DFT results

| Crystal | Symmetry | Case | Functional | Remark | Ionization potential (IP) [eV] | measured |
|---|---|---|---|---|---|---|
| β-Ga2O3 | C2/m | (100) surface, 11.9 Å film | vdW-DF2 | - | 7.40 | - |
| trigonal SrZn₂Sb₂(112̄0) | P3̄m1, No. 164 | 6.7 Å film | AM05 | - | 3.53 | - |
| hexagonal gallium(II) sulfide | P6₃mc, No. 186 | 2D form, 2 layers | RPBE+D3 | - | 5.67 | GaS (P63/mmc): ionisation energy 6.5 eV (ultraviolet photoemission in ultrahigh vacuum) |
| hexagonal As₂Si₃O₉ | P6₃/m, No. 176 | 2D form, 1 layer | DFT-LDA | - | 6.76 | - |
| BiSbTe₃ | - | neutral Bi_Sb in a sheet, 20-atom cell | DFT (PBEsol) | - | 5.19 | - |
| MoW₃P₄Br₄ | - | 2D form | DFT (PBE) | doubtful | 3.28 | - |
| wurtzite copper(I) chloride(101̄0) | P6₃mc, No. 186 | 13.3 Å film | DFT (PBEsol) | - | 5.40 | - |
| tetragonal silicon ditelluride(110) | I4̄2d, No. 122 | 20.0 Å film | PBE0@PBE | - | 6.17 | - |
| tetragonal Li₄OI₂ | I4/mmm, No. 139 | 2D form, 2 layers | PBEsol+D3(BJ) | - | 6.01 | - |
| CaMgGe | F-43m | (110) surface, 9.6 Å film | r2SCAN meta-GGA | - | 3.67 | - |
| tetragonal Ga₃As₂Sb(100) | I4̄m2, No. 119 | 6.3 Å film | BLYP | - | 4.37 | - |
| Ga2SeS | R3m | sheet, 1 layer | r2SCAN+D3(BJ) | doubtful | 6.45 | - |
| rhombohedral CdHgSTe(112̄0) | R3m, No. 160 | 4.4 Å film | DFT-LDA | - | 5.51 | - |
| monoclinic CaMgC₂N₄(010) | C2/m, No. 12 | 8.6 Å film | DFT (PBEsol) | - | 4.67 | - |
| Al2O3 | R3m | (11-20) surface, 6.0 Å film | AM05 | - | 6.77 | - |
| monoclinic HfSn₂Se₆ | C2/m, No. 12 | 2D form, 1 layer | optB88-vdW | - | 6.23 | - |